PBEsol gives OsSb2 [Pnnm] a ΔH_f of -0.04 eV per atom. As measured, it has a formation enthalpy of -22.2 kJ/mol, or -0.0767 eV/atom (powder, high-temperature direct synthesis calorimetry).

PBEsol gives the (11-20) surface plane of Al2NP [R3m] (6.9 Å thick) a surface formation energy of 0.58 J/m2.

r²SCAN+rVV10 predicts that the (010) surface plane of CoAuC2Se2 [Pc] (16.9 Å thick) (remark: doubtful: it includes the strain energy of another functional's geometry) has a surface formation energy of 0.56 J/m2.

LDA predicts that antimonselite (Sb2Se3) has a computed width of the largest electronic gap close to E_F of 0.803 eV and a computed HOMO-LUMO gap of 0.803 eV. Experiment gives it a band gap of 1.2 eV (300 K).

PBE gives Na2Bi2S3O [Imm2] (remark: doubtful: the cell and its end members may not have kept one structure) an alloy formation enthalpy from the I41/amd parent compounds NaBiS2 and NaBiO2 of 85.53 meV/atom.

PBE predicts that a neutral H interstitial in Al6P5As [Pmm2] (24-atom cell, from the pure elements) has a formation enthalpy of 1.89 eV.

revPBE+D3(BJ) gives In3GaAl2As6 [Pm] (remark: doubtful: it includes the strain energy of another functional's geometry) an alloy formation enthalpy from the Pm parent compounds In2AlAs3 and Ga2AlAs3 of 13.43 meV/atom.

PBE+D3(BJ) gives a vanadium dopant on a W site in Mo2WS5Se [P3m1] (1 in every 4 substituted) a computed HOMO-LUMO gap of 0.000 eV.

PBE predicts that a P dopant on a C site (PC) (next to 3 Si and 1 Sn) in ordered Sn0.5Si0.5C [P63mc] (1 in every 16 substituted) has a lattice parameter a of 3.385 angstrom, a lattice constant c of 11.14 angstrom, a mean distance between the dopant and its 4 nearest neighbours of 2.351 angstrom and a volume change per atom of 3.517 %.

PET-OMAD-S (machine-learned potential) gives HfZr2N3 [I4/mmm] an average volume per atom of 11.6 A^3/atom.

r²SCAN gives ordered PbGe0.5Sn0.5 [R3m] an electronic density of states near the Fermi level (within about 0.4 eV) of 0.194 states/eV per atom.

PBEsol predicts that a neutral Fe vacancy in L10 NiFe [P4/mmm] (under -4.5% of biaxial strain in the (001) plane, 32-atom cell) has an avg. 1NN radial relaxation around the defect (+ outward, − inward) of -0.042 angstrom and a greatest distance moved by any host atom of 0.125 angstrom.

PBEsol gives neutral interstitial H (H_i) in BiPd [P63/mmc] (palladium-rich, 32 atoms/cell) a formation enthalpy of 0.52 eV.

PBEsol gives GeSb2Se2Te2 [R-3m] an average volume per atom of 26.3 A^3/atom.

PBE gives ScInCd2Al2O8 [Pm] a mass density of 5.418 g/cc, a mean nearest-neighbor separation of 2.002 angstrom, a lattice parameter a of 5.798 angstrom, a b lattice parameter of 3.335 angstrom, a lattice constant c of 9.197 angstrom and a conventional unit cell angle β of 102.5 deg.

PBEsol predicts that Ce4IrRuFe2Si4 [I-42m] has a largest atomic spin magnetic moment of 0.460 Bohr magnetons and an alloy formation enthalpy from the P-4m2 parent compounds Ce2RuFeSi2 and Ce2IrFeSi2 of 1.843 meV/atom.